DFT results

* Ga4SeS3 (space group Pm): DFT-PBEsol mean distance from the Ga site to its 4 nearest neighbours 2.381 Å
* Cs2CaH2Cl2 (space group P4/mmm): HSE06@PBE computed smallest direct gap 5.080 eV
* MnSe (space group R$\bar{3}$m): BLYP net magnetic moment 0.00 μB per atom
* O$_{6}$Pb$_{2}$SnZr (space group P4/mmm): DFT-PBE shear modulus (Hill average) 77.88 GPa, Young's modulus (Hill average) 199.6 GPa, elastic constant C11 256.5 GPa, elastic constant C12 115.8 GPa, elastic constant C13 89.40 GPa
* Sn2SSe3 (space group P3m1), +2% biaxial strain in the (0001) plane, other dimensions held: PET-OMat-S+D3(BJ) (machine-learned potential) energy relative to the unstrained cell 8.304 meV/atom, mean in-plane stress, positive in tension 2.538 GPa
* BiCuSeO (space group P4/nmm), at 7.5 GPa: PET-OMat-S (machine-learned potential) volume 16.3 Å³ per atom
* B$_{2}$C$_{2}$La (space group P4/mbm), +1.5% uniaxial strain along [110], other dimensions held: DFT-PBEsol mean distance to the nearest neighbour 1.797 Å, shortest distance from La to its first shell of neighbours 2.813 Å, longest distance from La to its first shell of neighbours 2.880 Å
* AlN$_{2}$Y (space group R$\bar{3}$m): HSE06@PBE computed band gap 1.86 eV
* wurtzite AlSb: DFT-r2SCAN computed smallest direct gap 1.377 eV [measured: AlSb (F-43m): smallest direct gap = 2.21 eV (298 K)]
* MoTi (space group Cmmm), +1% uniaxial strain along [010], other dimensions held: SevenNet-l3i5 (machine-learned potential) (remark: without LO-TO splitting) highest zone-center phonon frequency 222 cm⁻¹
* KAsCO (space group R3m): SCAN mean electron effective mass 0.69 electron masses
* Ni$_{3}$Pt$_{2}$ (space group I4/mmm): DFT-r2SCAN (remark: doubtful: it includes the strain energy of another functional's geometry) formation energy -0.02 eV per atom
* face-centered cubic Pd: DFT-r2SCAN volume 15.0 Å³ per atom [measured: volume = 14.75 Å³/atom (diffraction)]
* PbMgSeTe (space group P3m1): DFT-r2SCAN lattice constant a 4.665 Å, lattice constant c 7.795 Å, density 4.952 g/cm³, mean distance to the nearest neighbour 2.723 Å
* Ga$_{5}$InN$_{6}$ (space group P31m): DFT-PBEsol hole mass (harmonic mean over directions) 0.371 m_e
* BiO$_{6}$Pb$_{2}$Ta (space group Pmm2): DFT (LDA) (remark: doubtful: it includes the strain energy of another functional's geometry) formation energy -1.92 eV per atom